Au1 Bi1 Ca1 Se3(100) (P2₁/m), 15.1 Å film
functional: GGA-PBEsol
E_vac − E_CBM: 4.37 eV

Mo3 S10 W2 (Cm), nanosheet, 1 layer
functional: N12
E_vac − E_CBM: 4.04 eV

InSiTe3, sheet
functional: HSEsol
E_vac − E_CBM: 4.27 eV

Mo1 S4 Te4 W3, nanosheet
functional: r²SCAN+D3(BJ)
E_vac − E_CBM: 3.85 eV

InMnI3 (C2/m), (001) surface, 10.6 Å film
functional: optB88-vdW
remark: not the ground state
E_vac − E_CBM: 4.14 eV

Mo1 O6 Si2(001) (C2/c), 9.7 Å film
functional: r²SCAN
E_vac − E_CBM: 6.79 eV

magnesium orthogermanate(001) (Fddd), 8.1 Å film
functional: HISS
E_vac − E_CBM: 2.95 eV

barium hafnium sulfide(101̄0) (R3̄c), 6.1 Å film
functional: HSE
E_vac − E_CBM: 3.52 eV

ZnO (I4cm), (110) surface, 13.5 Å film
functional: DFT-LDA
E_vac − E_CBM: 5.04 eV
observed: ZnO (P63mc): electron affinity 4.35 eV (approximate)

NiAs-type BaO (P63/mmc), (10-10) surface, 13.0 Å film
functional: HISS
E_vac − E_CBM: 0.57 eV
observed: BaO (Fm-3m): electron affinity 0.57 eV (powder, quoted from Tsou and Hensley)

H1 Na2 P1 Zn1(010) (P2₁/m), 9.9 Å film
functional: r²SCAN+D3(BJ)-ATM
E_vac − E_CBM: 2.11 eV

In1 S1 Sb1 (C2/m), nanosheet, 4 layers
functional: optB86b-vdW
E_vac − E_CBM: 4.16 eV

Se1 Te1 Zr1 (Cm), nanosheet, 1 layer
functional: r²SCAN+rVV10
E_vac − E_CBM: 4.98 eV

Br6 Tl2 Zr1, film, in (001) orientation,, about 12 Å thick (on the ordered crystal's own axes)
functional: HSE
E_vac − E_CBM: 3.62 eV

KTlCl2 (R3m), (11-20) surface, 8.7 Å film
functional: HSE
E_vac − E_CBM: 1.41 eV

Br5 Cs1 Mg1 Rb2(100) (Immm), 7.9 Å film
functional: HSE
E_vac − E_CBM: 1.83 eV

scandium(III) sulfide(100) (Fddd), 3.7 Å film
functional: r²SCAN
E_vac − E_CBM: 4.15 eV

Cu2 S3 Si1(100) (Imm2), 10.9 Å film
functional: HSE
E_vac − E_CBM: 4.30 eV

CaBiBS4 (C2/m), sheet, 1 layer
functional: TASK
E_vac − E_CBM: 3.14 eV

Mo1 S4 W1 (Cmm2), nanosheet, 1 layer
functional: BEEF-vdW
E_vac − E_CBM: 4.41 eV

SrCaAuN (Cmcm), (110) surface, 10.8 Å film
functional: r²SCAN
E_vac − E_CBM: 2.20 eV

Sn2Ge3Se2Te3 (R3m), (11-20) surface, 4.2 Å film
functional: HSE
E_vac − E_CBM: 3.75 eV

Al2 As1 In2 P3(112̄0) (P3m1), 10.1 Å film
functional: r²SCAN+D3(BJ)-ATM
E_vac − E_CBM: 3.74 eV

Ca2MnO4, (010) film, about 14 Å thick (on the ordered crystal's own axes)
functional: GGA-PBEsol
E_vac − E_CBM: 2.92 eV

Ag3 P1 Te4(100) (Pmn2₁), 8.6 Å film
functional: r²SCAN
E_vac − E_CBM: 3.59 eV

As2 Co1 O6(112̄0) (P3̄1m), 7.2 Å film
functional: HSE
remark: not the ground state
E_vac − E_CBM: 4.95 eV

F6 Li1 Rb1 Ru1(112̄0) (P312), 5.3 Å film
functional: r²SCAN+rVV10
remark: doubtful: the run may have ended in a false, metastable or unconverged electronic or spin state
E_vac − E_CBM: 5.25 eV

Al3 As4 In2 P1(010) (Cm), 4.1 Å film
functional: HSE
E_vac − E_CBM: 3.39 eV

Cl6 Mn1 Sn1 Tl2(101̄0) (R3̄), 8.6 Å film
functional: HSE
remark: not the ground state
E_vac − E_CBM: 2.58 eV

Sr5N2S2 (C2/m), (010) surface, 7.3 Å film
functional: DFT-LDA
E_vac − E_CBM: 1.80 eV

Ba1 Cu1 Sb1 Se3(010) (P2₁/m), 8.2 Å film
functional: r²SCAN
E_vac − E_CBM: 2.97 eV

Al1 Si1 Te1 (R3̄m), nanosheet, 2 layers
functional: HSE
E_vac − E_CBM: 3.24 eV